Simulation summary

With TPSSh, we obtain for monoclinic Au2B2STe2Se (C2, monoclinic) a computed E_gap of 1.2 eV.
Calculations on chalcopyrite CuBTe2 with PBEsol yield a compression modulus of 79 GPa.
With HSE06, we obtain for cubic Au3Cu (Pm-3m, cubic) (-3% uniaxial strain along [111]) an applied uniaxial stress (σ > 0 for tension) of -3.209 GPa.
With PBEsol, we obtain for cubic CsVN2 (Fd-3m, cubic) (remark: doubtful) a low-frequency dielectric constant of 54.
With SOGGA, we obtain for Ta2NiAl3 (P63/mmc) (at 20 GPa) a DOS within ~0.4 eV of E_F of 0.395 states/eV per atom.
Calculations on orthorhombic Li5NBr2 (Immm, orthorhombic) with HSE06 yield a computed minimum direct band gap of 3.534 eV.
With PET-OMat-S+D3(BJ) (machine-learned potential), we obtain for trigonal ScSnTe3 (P-31m, trigonal) a V/N of 32 A^3/atom.
Calculations on MgSc2B6 (P6/mmm) with PET-MAD-S 1.6 (machine-learned potential) yield a compression modulus of 151 GPa.
With HSE06, we obtain for TiPt2Ag (I4/mmm) a DOS within ~0.2 eV of E_F of 0.351 states/eV per atom, a mean carrier speed at the Fermi energy of 5.972 10⁵ m/s, a VRH shear modulus G of 86.60 GPa, an aggregate Young's modulus Y (VRH) of 228.7 GPa, a stiffness matrix element C11 of 270.6 GPa and a stiffness matrix element C12 of 178.7 GPa.
With PET-OMat-S (machine-learned potential), we obtain for SrNiMn2 (R3m) (remark: not the ground state) a VRH shear modulus G of 20.66 GPa, an aggregate Young's modulus Y (VRH) of 52.42 GPa, a stiffness matrix element C11 of 79.85 GPa, a stiffness matrix element C12 of 27.00 GPa, a stiffness matrix element C13 of 16.65 GPa and a stiffness matrix element C33 of 63.72 GPa.
With r2SCAN, we obtain for B2 NiAl (Pm-3m) (+6.75% shear strain between [001] and [110]) (remark: without LO-TO splitting) a highest-frequency Γ mode without LO–TO splitting of 358 cm-1.
With HSE06, we obtain for L12 VNi3 (Pm-3m) a total magnetic moment per atom of 0.3 μB/atom.
With HSE06, we obtain for orthorhombic MgTi2Ta (Cmmm, orthorhombic) (on the lattice of MgSc2Ta) a computed E_gap of 0.0 eV.
With PBEsol, we obtain for corundum-type diindium trioxide (R-3c, rhombohedral) (+0.75% biaxial strain in the (11-20) plane) a minimum optical phonon frequency ω_min at the Γ point (imaginary modes negative) of 120.3 cm-1.
With LDA, we obtain for tetragonal Sn8GeSi (I-4, tetragonal) (remark: without LO-TO splitting) a highest-frequency Γ mode without LO–TO splitting of 330 cm-1.
Calculations on GaAl3N4 (R3m) with RS-DDH yield a computed minimum direct band gap of 4.967 eV. In experiments on Al0.75Ga0.25N (alloy, wurtzite, P63mc), the band gap is 5.25 eV (film, 300 K, deep-UV photoluminescence).